Calculated properties

[PET-MAD-S 1.6 (machine-learned potential)] K2LiAs (#63): bulk modulus = 18 GPa
[rigid-ion Morse (force field)] zirconium germanate (ZrGeO4) (#119) (remark: doubtful: it relaxed to a cell whose proportions differ from the given one's by over 8%): bulk modulus = 217 GPa [experimental value: ZrGeO4 (I41/a): bulk modulus = 238 GPa (high-pressure angle-dispersive powder X-ray diffraction)]
[PET-MAD-S 1.6+D3(BJ) (machine-learned potential)] Be2Cd2Se3Te (#5): bulk modulus = 59 GPa
[MACE-MPA-0 (machine-learned potential)] Ni2AlB2 (Cmmm): bulk modulus = 189 GPa
[PET-OMat-S (machine-learned potential)] YCo2Sb2 (#139): bulk modulus = 98 GPa
[PET-OMat-S (machine-learned potential)] Zn2Sn2As3P (#5): bulk modulus = 55 GPa
[r2SCAN meta-GGA] WIr2Ga (P4/mmm): bulk modulus = 291 GPa
[MACE-MPA-0 (machine-learned potential)] Y2Pd6Al (C2/m): bulk modulus = 109 GPa
[MACE-MPA-0 (machine-learned potential)] TaWNiAl5 (#25): bulk modulus = 163 GPa
[DFT (PBEsol)] AlPS2Se2 (#1): bulk modulus = 23 GPa
[PET-MAD-S 1.6 (machine-learned potential)] Sc2ZnSb4 (#115): bulk modulus = 62 GPa
[PET-OMat-S (machine-learned potential)] 4H-silicon: bulk modulus = 90 GPa [experimental value: Si (diamond, Fd-3m): bulk modulus = 99 GPa]
[PET-OMAD-S+D3(BJ) (machine-learned potential)] In7N2PAs4 (#44): bulk modulus = 77 GPa
[rVV10] C14H12F4Br2N2 (P21/c): bulk modulus = 13 GPa
[rVV10] Bi2Se2Te (#160): bulk modulus = 37 GPa
[r2SCAN meta-GGA] cesium hexachlorotantalate(V) (CsTaCl6) (#216): bulk modulus = 6 GPa